crystal & space group & system & method & remark & result & expt. \\
\hline
Pb5C3Ge2 & P3m1 & - & SevenNet-l3i5 (machine-learned potential) & - & volume per atom 24.0 Å³/atom & - \\
InS & - & two-dimensional crystal, lattice fixed to that of InSe & PW91+SOC & - & EA 3.80 eV & - \\
CoAl2 & Cmmm & at 5 GPa & r²SCAN & - & volume per atom 12.1 Å³/atom & - \\
NaAg2Br2I & P3m1 & - & PBE & - & calculated E_gap 1.38 eV & - \\
rock-salt YAs & Fm-3m & - & PBEsol & - & volume per atom 23.8 Å³/atom & volume 24.21 Å³/atom (diffraction) \\
In4PNSb2 & Pmm2 & - & PBEsol & - & volume per atom 26.5 Å³/atom & - \\
Sr2Cu2SiGe & Pmm2 & - & r²SCAN & - & D(E) averaged from about 0.2 eV below to about 0.2 eV above E_F 0.535 states/eV per atom & - \\
ordered In0.5Ga0.5Se & - & two-dimensional crystal, uniaxial ΔL/L_0 = -1.6% along the in-plane direction orthogonal to a shortest lattice vector & PET-OMat-S (machine-learned potential) & without LO-TO splitting & highest phonon wavenumber at q = 0 (without LO–TO splitting) 255 cm-1 & - \\
fluorite-type PtGa2 & Fm-3m & - & PBEsol & - & D(E) averaged from about 0.2 eV below to about 0.2 eV above E_F 0.375 states/eV per atom; average v_F 10.72 10⁵ m/s; G_H 24.02 GPa; VRH Young's modulus 67.93 GPa; C11 155.1 GPa; C12 120.8 GPa & - \\
Co3Ni4Cu3 & P3m1 & (0001) biaxial strain, ε = +1% & MACE-MPA-0 (machine-learned potential) & - & ΔE vs. the undeformed cell 2.575 meV atom⁻¹; mean in-plane normal stress in the tension-positive convention 3.583 GPa & - \\
Ga5SbP4As2 & Cm & - & GFN1-xTB (tight binding) & - & minimum optical phonon frequency ω_min at the Γ point (imaginary modes negative) 39.87 cm-1 & - \\
Pb2SnTiO6 & P21/c & +3% biaxial strain in the (001) plane & PET-OMAD-S (machine-learned potential) & - & volume per atom 13.2 Å³/atom & - \\
Ti2Fe4SnC & P4/mmm & -3.6% biaxial strain in the (100) plane, other dimensions held & PBE & - & total density of states (TDOS) at E_F 0.126 states/eV per atom & - \\
Sc2In & P63/mmc & - & PBE & - & D(E) averaged from about 0.2 eV below to about 0.2 eV above E_F 1.348 states/eV per atom & - \\
Ag2H2OSe & Pm & - & PBE & doubtful: it includes the strain energy of another functional's geometry & ΔE_f -0.20 eV atom⁻¹ & - \\
BaCaTi2O6 & P4/mmm & P4/mmm atomic arrangement with 33% mixed pairs & rigid-ion Morse (force field) & - & energy relative to the ordered Fm-3m structure -19.12 meV atom⁻¹ & - \\
NbW2MoSe8 & Pmm2 & uniaxial strain ε = -1% along [001] & GFN1-xTB (tight binding) & - & volume per atom 18.5 Å³/atom & - \\
GaInAsBi & R3m & - & PET-OMAD-S (machine-learned potential) & without LO-TO splitting & highest phonon wavenumber at q = 0 (without LO–TO splitting) 228 cm-1 & - \\
ZnHgSeTe & Pmm2 & - & PBE & - & volume per atom 30.0 Å³/atom & - \\
AsTaBr8 & P2/m & - & PBE+D3(BJ) & - & G_H 9.38 GPa; VRH Young's modulus 23.49 GPa; ν (Hill average) 0.252 & - \\
FeSi-type RuSi & P213 & - & HSE06 & - & calculated E_gap 0.76 eV & band gap 0.31 eV (activated resistivity) \\
CsCu2Br3 & Cmcm & at 2 GPa & PBEsol & - & average ε_∞ 4.481; polarization-averaged long-wavelength refractive index 2.117; minimum optical phonon frequency ω_min at the Γ point (imaginary modes negative) 19.62 cm-1 & - \\
InGa2Al3N6 & P3m1 & sheared by +3.38% between the [1-100] and [0001] axes & PBEsol & - & electron effective mass 0.24 m_0 & - \\
Mn3PtC & P-4m2 & - & PBEsol & - & D(E) averaged from about 0.4 eV below to about 0.4 eV above E_F 0.736 states/eV per atom; max. atomic spin moment m_s 2.471 μB & - \\